rVV10 gives cesium silver antimony chloride double perovskite in Fm-3m, no. 225 a volume of 30.8 Å³ per atom. In the lab, Cs2AgSbCl6 (Fm-3m) shows a volume of 30.32 Å³/atom (213 K, diffraction).
r2SCAN predicts that catangasite in P321, no. 150 has a volume of 12.3 Å³ per atom. When it is measured, the volume is 12.35 Å³/atom (diffraction).
HSE06, corrected for spin-orbit coupling gives double perovskite barium magnesium tungstate a theoretical least direct gap of 4.46 eV.
PBE+D3 predicts that nickel orthoborate kotoite (remark: D3 may have made this false) has a static dielectric constant of 10.1.